Within r²SCAN, ThOSe [P4/nmm] is found to have a ΔEf of -3.2 eV per atom.
tetragonal LaOI [P4/nmm] was studied in HSE06+D3, where its ΔEf equals -3.0 eV per atom.
Within LDA, rhombohedral SmPd₂Au₃ [R3m] is found to have a ΔEf of -0.6 eV per atom.
Within r²SCAN, monoclinic ordered PdIn₀.₂₅Ga₀.₂₅Al₀.₅ [P2₁] is found to have a ΔEf of -0.7 eV per atom.
Within r²SCAN, hexagonal SnP₂O₇ [P6₃/m] is found to have a ΔEf of -2.2 eV per atom.
Within r²SCAN, cubic MgNb₃O₃ [Pm3̄m] is found to have a ΔEf of -1.7 eV per atom.
Within r2SCAN+rVV10, tetragonal SrThOS₂ [P4/nmm] is found to have a ΔEf of -2.9 eV per atom.
Within r²SCAN, monoclinic CaMgF₄ [C2/c] is found to have a ΔEf of -4.0 eV per atom.
Within r²SCAN, tetragonal LaIr₄B₄ [P4₂/n] is found to have a ΔEf of -0.6 eV per atom.
tetragonal CuReO₄ [I4̄] was studied in r2SCAN+rVV10, where its ΔEf equals -1.4 eV per atom.
When LaOF (R-3m) is measured, the formation enthalpy is -1211 kJ/mol (powder, 298 K, oxide melt drop solution calorimetry). tetragonal LaOF [P4/nmm] was studied in r2SCAN+rVV10, where its ΔEf equals -4.2 eV per atom.
Within r²SCAN, orthorhombic TaNiGe [Pnma] is found to have a ΔEf of -0.5 eV per atom.
Within r²SCAN, La2Rh3Ga [R-3m] is found to have a ΔEf of -0.9 eV per atom.
Within r²SCAN, Ba2YNbO6 [Fm-3m] is found to have a ΔEf of -3.4 eV per atom.
Within r²SCAN, NdCuO2 [P63/mmc] is found to have a ΔEf of -2.5 eV per atom.
ScSiTe [P4/nmm] was studied in r2SCAN+D4, where its ΔEf equals -0.8 eV per atom.